layered perovskite Li2SrTa2O7 (I4/mmm): theory against experiment

Lattice constant c
- calculated, DFT-PBEsol: 18.17 Å
- calculated, DFT-PBE: 18.49 Å
- calculated, DFT-r2SCAN: 18.13 Å
- measured: 18.2 Å (diffraction)

Lattice constant a
- calculated, DFT-r2SCAN: 3.948 Å
- calculated, DFT-PBE: 3.974 Å
- calculated, DFT-PBEsol: 3.947 Å
- measured: 3.95 Å (diffraction)

Band gap
- calculated, r²SCAN+rVV10: 2.66 eV
- calculated, MS2: 2.38 eV
- calculated, GW (G0W0 from PBE): 3.65 eV
- calculated, AM05: 2.07 eV
- calculated, DFT-PBE: 2.23 eV
- calculated, HSE06@PBE: 4.00 eV
- calculated, mBJ: 3.61 eV
- calculated, DFT (LDA): 2.06 eV
- calculated, DFT-PBEsol: 2.12 eV
- calculated, DFT-HSE06: 3.69 eV
- calculated, TPSS: 2.27 eV
- calculated, PBE0@PBE: 4.70 eV
- calculated, DFT-r2SCAN: 2.71 eV
- calculated, GW (G0W0 from r²SCAN): 4.25 eV
- measured: 3.9 eV (powder, diffuse reflectance)

Volume
- calculated, DFT-HSE06: 11.85 Å³/atom
- calculated, DFT (LDA): 11.33 Å³/atom
- calculated, MACE-MPA-0+D3(BJ) (machine-learned potential): 12.02 Å³/atom
- calculated, r²SCAN+rVV10: 11.65 Å³/atom
- calculated, DFT-r2SCAN: 11.8 Å³/atom
- calculated, AM05: 11.9 Å³/atom
- calculated, MACE-MPA-0 (machine-learned potential): 12.36 Å³/atom
- calculated, DFT-PBEsol: 11.79 Å³/atom
- calculated, DFT-PBE: 12.18 Å³/atom
- calculated, SevenNet-0 (machine-learned potential): 12.23 Å³/atom
- calculated, SevenNet-l3i5 (machine-learned potential): 12.27 Å³/atom
- calculated, PET-OMAD-S+D3(BJ) (machine-learned potential): 11.37 Å³/atom
- measured: 11.83 Å³/atom (diffraction)